DFT results

- cubic ZrB12 (zirconium dodecaboride) (Fm-3m): RPBE elastic constant C33 421 GPa, elastic constant C44 247 GPa, elastic constant C66 247 GPa; vs experimental value: C44 265 GPa (low-temperature measurement)
- CsCl-type CsBr (Pm-3m): r²SCAN elastic constant C33 30.5 GPa, elastic constant C44 8.1 GPa, elastic constant C66 8.1 GPa; vs experimental value: C44 7.5 GPa (CsCl structure, single crystal, 298 K, adiabatic, ultrasonic)
- Na2Mg(CO3)2 (R-3): revTPSS elastic constant C33 91.0 GPa, elastic constant C44 22.0 GPa, elastic constant C66 63.7 GPa
- α-arsenic: vdW-DF2 (remark: it relaxed far from the starting structure) elastic constant C33 11.3 GPa, elastic constant C44 5.8 GPa, elastic constant C66 29.8 GPa; vs experimental value: C33 58.7 GPa (trigonal, single crystal, 298 K), C44 22.6 GPa (α-As), C66 50 GPa (single crystal, ultrasonic pulse echo)